SevenNet-0+D3(BJ) (machine-learned potential) predicts that ScSbSe2Te [No. 160] has a bulk modulus of 42 GPa.

MACE-MPA-0 (machine-learned potential) predicts that PdNiAu2Sn4 [No. 164] has a shear modulus (Hill average) of 27.49 GPa, a Young's modulus (Hill average) of 74.49 GPa, an elastic constant C11 of 112.1 GPa, an elastic constant C12 of 76.11 GPa, an elastic constant C13 of 58.41 GPa and an elastic constant C33 of 162.0 GPa.

MS2 predicts that MnP-type nickel monosilicide (under biaxial strain of +1.6% in the (001) plane) has a density of states within about 0.2 eV of the Fermi level of 0.244 states/eV per atom.

GGA-PBEsol gives rock-salt tin selenide [No. 225] a volume of 26.3 Å³/atom. In the lab, it shows a volume of 27.27 Å³/atom (diffraction).